Simulation summary

compound, symmetry, system, theory, remark, result, experiment
Al5PAs2Sb2, Cm, -2.4% strain applied along the [001] axis, DFT-PBE, -, mh* (harmonic average over directions) 0.336 m₀; strain energy Es 5.127 meV atom⁻¹; uniaxial stress (tension positive) -2.682 GPa, -
SrBi2O6, P-31m, +1.5% strain applied along the [0001] axis, DFT-PBEsol, -, static dielectric constant 12, -
Cd3SiS, P3m1, -, DFT-PBEsol, -, D(E) averaged from about 0.2 eV below to about 0.2 eV above EF 0.379 states/eV per atom, -
MgSnO2, P4mm, -, rev-vdW-DF2, doubtful, mh* (harmonic average over directions) 2.660 m₀, -
Tl3SbS3, R3m, -, DFT-PBEsol, -, volume 27 Å3/atom, -
Al2PAs, P3m1, -, DFT (r2SCAN), -, mh* (harmonic average over directions) 0.384 m₀, -
GeSe, -, 2D form, PW91, -, ionisation energy 4.6 eV, -
luzonite-type In3GaAs4, P-43m, +1.5% (001) biaxial strain, DFT-PBE, -, volume 29 Å3/atom, -
α-V2O5, Pmmn, at 1 GPa, HSE03, -, theoretical VBM–CBM gap 2.9 eV, "V2O5 (Pmmn) at ambient pressure: optical gap = 2.31 eV (powder, diffuse reflectance)"
L12 Ni3Fe, Pm-3m, -, MACE-MPA-0 (machine-learned potential), -, volume 11 Å3/atom, volume = 11.14 Å³/atom (diffraction)
LaYRu4P4, C2/m, -, DFT-PBE, -, D(E) averaged from about 0.2 eV below to about 0.2 eV above EF 0.412 states/eV per atom, -
tetragonal LaOBiS2, -, -, PBE+D3(BJ), doubtful, mh* (harmonic average over directions) 1.622 m₀, -
Sn3GeO8, Cmmm, -3% strain applied along the [001] axis, rigid-ion Morse (force field), -, volume 11 Å3/atom, -
CsCoCl3, P63/mmc, -, DFT-PBE, -, ΔHf -1.2 eV/atom, -
YSc2InN4, P4mm, -, DFT-PBE, -, softest optical mode frequency at q = 0 (negative if unstable) 104.3 cm^-1, -
TaNbGe4, P2, -, DFT-PBEsol, -, mean distance between the Ge site and its first-shell neighbors 2.917 Å, -
ZrAuPb2, P4/nmm, -, DFT-PBEsol, -, D(E) averaged from about 0.2 eV below to about 0.2 eV above EF 0.581 states/eV per atom, -
Ge2STe, Cm, -2% biaxial strain in the (001) plane, GLLB-SC, -, theoretical direct band gap 0.975 eV, -
CePd2Ga2, P4/nmm, -1.5% (110) biaxial strain, PET-OMat-S (machine-learned potential), -, volume 19 Å3/atom, -
Cu3Sn, P63/mmc, -, MACE-MPA-0 (machine-learned potential), -, Hill shear modulus 33.85 GPa; VRH-averaged elastic modulus E 91.72 GPa; relative energy vs. the Pmmn polymorph 1.02 meV atom⁻¹; Poisson's ratio (Voigt–Reuss–Hill average) 0.355; aggregate compressional wave velocity VP 4.123 km s⁻¹; S-wave velocity of the polycrystalline material 1.955 km s⁻¹, "Cu3Sn (Pmmn): shear modulus = 41.69 GPa (293 K, from Young's modulus and Poisson's ratio measured in compression); Cu3Sn (orthorhombic, Cmcm): Young's modulus = 134 GPa; Cu3Sn (phase not stated): Poisson's ratio = 0.3 (296 K)"
GaAl4Sb5, Imm2, +1.5% (100) biaxial strain, PET-MAD-S 1.6 (machine-learned potential), -, strain energy Es 4.168 meV atom⁻¹; mean in-plane normal stress in the tension-positive convention 1.498 GPa, -
MoC, P63/mmc, -, PET-OMat-S (machine-learned potential), -, volume 10 Å3/atom, -
NiAs-type NiBi, P63/mmc, +1% strain applied along the [0001] axis, DFT (LDA), -, D(E) averaged from about 0.2 eV below to about 0.2 eV above EF 0.639 states/eV per atom; average vF 6.142 10⁵ m/s; strain energy Es 0.684 meV atom⁻¹; uniaxial stress (tension positive) 0.996 GPa, -
SbB3N4, P-6m2, -, rev-vdW-DF2, -, ΔHf 1.1 eV/atom, -